[PBEsol] orthorhombic La2InGe3Al4 [Amm2]: bulk elastic modulus = 71 GPa
[r2SCAN] triclinic VCsOBrCl3 [P1]: lowest ω_opt(Γ) (< 0 if imaginary) = 45.71 cm^-1
[r2SCAN] Y2ZnAlC [P4/mmm]: calculated density = 4.840 g/cm³, mean nearest-neighbour (NN) spacing = 2.411 angstrom, cell parameter a = 4.971 angstrom, c = 3.918 angstrom, avg. NN distance at the Zn site (22 neighbors) = 3.609 angstrom
[r2SCAN] rhombohedral zirconium trialuminide [R-3m]: Debye temperature (elastic) = 552.2 K [lab value: ZrAl3 (I4/mmm): Debye temperature = 575 K (from elastic constants, from measured room-temperature elastic constants)]
[vdW-DF-cx] monoclinic CdAg2SiSe3Te [Cm], (100) plane strained biaxially by +3%: computed E_g = 0.20 eV
[PBEsol] orthorhombic AlNb2 [Fmmm]: bulk resistivity at room temperature = 21.6 μΩ-cm [lab value: AlNb2 (P42/mnm): resistivity = 135 μΩ cm (293 K)]
[HSE06] tetragonal NiLaGe2Si [I4mm]: D(E) averaged from about 0.2 eV below to about 0.2 eV above E_F = 0.185 states/eV per atom
[r2SCAN] trigonal CdZnSrF6 [P312]: computed minimum direct band gap = 4.998 eV